First-principles data

Q: What does r2SCAN meta-GGA give for rhombohedral Ni₂InSnO₆ [R3, rhombohedral]?
A: The calculated band gap is 0.33 eV.

Q: What does HSE06 with spin-orbit coupling give for tetragonal Cu₂MgHfTe₄ [P4̄2m, tetragonal]?
A: The calculated band gap is 2.17 eV.

Q: What does r2SCAN meta-GGA give for tetragonal V₄Os [P4₂/mmc, tetragonal]?
A: The calculated band gap is 0.00 eV.

Task: estimate the HSE06 hybrid DFT result for trigonal WO₃ [P3̄c1, trigonal].
Answer: calculated band gap 3.21 eV
As measured, WO3 (phase not stated) has a band gap of 2.8 eV (indirect, approximate).

Q: What does HSE06 hybrid DFT give for K2C3O3N3H [Cmcm]?
A: The calculated band gap is 5.89 eV.
When it is measured, the optical gap is 4.94 eV (UV absorption cut-off edge).

Task: estimate the HSE06 hybrid DFT result for triclinic CsCdZn₃Ga₃Al₂Te₃Se₉ [P1, triclinic].
Answer: calculated band gap 2.58 eV

Q: What does HSE06 hybrid DFT give for tetragonal Sr₂BeSb₂ [I4̄2d, tetragonal]?
A: The calculated band gap is 0.82 eV.

Q: What does r2SCAN meta-GGA give for orthorhombic ErSi [Cmcm, orthorhombic] (remark: 4f levels left out)?
A: The calculated band gap is 0.00 eV.

Task: estimate the HSE06 hybrid DFT result for monoclinic As₂Se₃ [C2/m, monoclinic].
Answer: calculated band gap 1.05 eV
When As2Se3 (amorphous) is measured, the optical gap is 1.76 eV (300 K, liquid quenched).

Q: What does r2SCAN+rVV10 give for orthorhombic SiBAsO₆ [P2₁2₁2₁, orthorhombic]?
A: The calculated band gap is 5.30 eV.

Task: estimate the HSE06 hybrid DFT result for hexagonal Sr₇H₁₂Br₂ [P6̄, hexagonal].
Answer: calculated band gap 4.79 eV

Task: estimate the HSE06 hybrid DFT result for orthorhombic Ba₃ZnO₄ [Pmm2, orthorhombic].
Answer: calculated band gap 2.30 eV

Task: estimate the HSEsol result for triclinic NaMg₁₅Zn₁₅GaTe₃₂ [P1, triclinic].
Answer: calculated band gap 2.24 eV

Q: What does HSE06+D3 give for rhombohedral ZnBeTeSe [R3m, rhombohedral]?
A: The calculated band gap is 2.59 eV.

Task: estimate the r2SCAN+rVV10 result for monoclinic Cd₆Si₂As₅Cl₅ [C2, monoclinic].
Answer: calculated band gap 1.33 eV

Q: What does DD-RSH-CAM with spin-orbit coupling give for rhombohedral Mg₁₈GeSe₆S₁₃ [R3̄, rhombohedral]?
A: The calculated band gap is 3.12 eV.